Calculated properties

We ran MACE-MPA-0 (machine-learned potential) on ordered HgS0.8Se0.2 in R3m and found that its cell volume per atom is 27.9 Å³/atom. We ran PBE on Cd4HgSe2Te3 in Imm2 and found that its cell volume per atom is 34.2 Å³/atom. We ran PBEsol on ScInN2 in R-3m (+0.75% biaxial strain in the (0001) plane) and found that its cell volume per atom is 12.0 Å³/atom. When ZnBi2MnO6 (zinc bismuth manganese oxide) in R3 is calculated with PBE+U, the cell volume per atom is 12.6 Å³/atom. We ran PBEsol on Sn2Pb3Si3 in R3m (+1% biaxial strain in the (0001) plane) and found that its cell volume per atom is 33.0 Å³/atom. We ran PET-OMat-S (machine-learned potential) on TaCr2 in P63/mmc and found that its cell volume per atom is 13.9 Å³/atom. Experimentally, it has a volume of 14.11 Å³/atom (diffraction). When Ti2MoN3 (titanium molybdenum nitride) in P-3m1 is calculated with SCAN, the cell volume per atom is 9.7 Å³/atom. When SrPrCo3O7 (strontium praseodymium cobalt oxide) in P21 is calculated with PBE+U, the cell volume per atom is 14.4 Å³/atom. We ran revPBE on Ga8P3NAs4 in R3m and found that its cell volume per atom is 21.9 Å³/atom. We ran rev-vdW-DF2 on the Pd-Cu-Ni-Sn compound PdCuNiSn in Pmn21 and found that its cell volume per atom is 14.4 Å³/atom. When Ag3AsSe3 in R3c (+1.5% (0001) biaxial strain) is calculated with PBEsol, the cell volume per atom is 22.4 Å³/atom. Experiment gives unstrained Ag3AsSe3 (R3c) a volume of 23.06 Å³/atom (diffraction). We ran LDA on tetragonal perovskite TiBaO3 and found that its cell volume per atom is 12.3 Å³/atom. As measured, it has a volume of 12.81 Å³/atom (298 K, diffraction). When MnTe (manganese telluride) in P63/mmc is calculated with LDA, the cell volume per atom is 17.4 Å³/atom. Experiment gives MnTe (Fm-3m) a volume of 26.73 Å³/atom (diffraction). When ordered Hg0.5Zn0.5PtF6 in P-1 is calculated with PBE, the cell volume per atom is 14.2 Å³/atom. When NiSi (nickel silicide) in Pmmn is calculated with MACE-MPA-0 (machine-learned potential) (remark: doubtful), the cell volume per atom is 11.5 Å³/atom. Experiment gives NiSi (Pnma) a volume of 12.09 Å³/atom (diffraction). When RbGa3C5 in Amm2 is calculated with PBE, the cell volume per atom is 23.6 Å³/atom. When Ba2TiSnO6 (barium titanium tin oxide) in P4/mmm (+2% (110) biaxial strain) is calculated with PBEsol, the cell volume per atom is 13.6 Å³/atom. When Mo6CaS8 (molybdenum calcium sulfide) in R-3 (-0.8% uniaxial strain parallel to [0001]) is calculated with PET-OMat-S (machine-learned potential), the cell volume per atom is 18.7 Å³/atom. When CSi7 in Pm is calculated with GFN1-xTB (tight binding), the cell volume per atom is 18.9 Å³/atom. We ran PBEsol on TiBiAl2O6 (titanium bismuth aluminum oxide) in R3 and found that its cell volume per atom is 10.3 Å³/atom. When NaFeAs (sodium iron arsenide) in P4/nmm (-2% (001) biaxial strain) is calculated with PET-OMat-S (machine-learned potential), the cell volume per atom is 17.8 Å³/atom. When the Fe-Pt compound FePt5 in P-3m1 is calculated with EAM (force field), the cell volume per atom is 14.3 Å³/atom. When SiO2 in P1 (-1% (001) biaxial strain) is calculated with PET-MAD-S 1.6 (machine-learned potential), the cell volume per atom is 16.8 Å³/atom. In experiments on unstrained SiO2 (P1), the volume is 14.74 Å³/atom (diffraction). When HgBaGeSe4 in Ama2 is calculated with PET-MAD-S 1.6 (machine-learned potential), the cell volume per atom is 30.7 Å³/atom. Experiment gives it a volume of 29.65 Å³/atom (153 K, diffraction). When WHf2SiO8 in Pm (at 4.5 GPa) is calculated with PBEsol, the cell volume per atom is 10.7 Å³/atom. We ran PBE+D3 on ordered ZnS0.5Se0.5 in P3m1 (at 1 gigapascals) and found that its cell volume per atom is 20.7 Å³/atom. When CuBiF4 (copper bismuth fluoride) in R-3m is calculated with MS2, the cell volume per atom is 13.9 Å³/atom. When CsCl-type CoSi in Pm-3m is calculated with PBEsol, the cell volume per atom is 10.4 Å³/atom. We ran PET-MAD-S 1.6+D3(BJ) (machine-learned potential) on TiSi2O6 in C2 and found that its cell volume per atom is 13.9 Å³/atom. We ran LDA on ordered SnS1.25Se0.75 in R3m and found that its cell volume per atom is 23.6 Å³/atom. We ran rev-vdW-DF2 on SnMgO2 in P4mm and found that its cell volume per atom is 18.0 Å³/atom. We ran revPBE on KBiS2 (potassium bismuth sulfide) in Cmmm (P2/m-type order, 67% pairs of dissimilar atoms) and found that its cell volume per atom is 27.7 Å³/atom. As measured, KBiS2 (R-3m) has a volume of 27.18 Å³/atom (293 K, diffraction).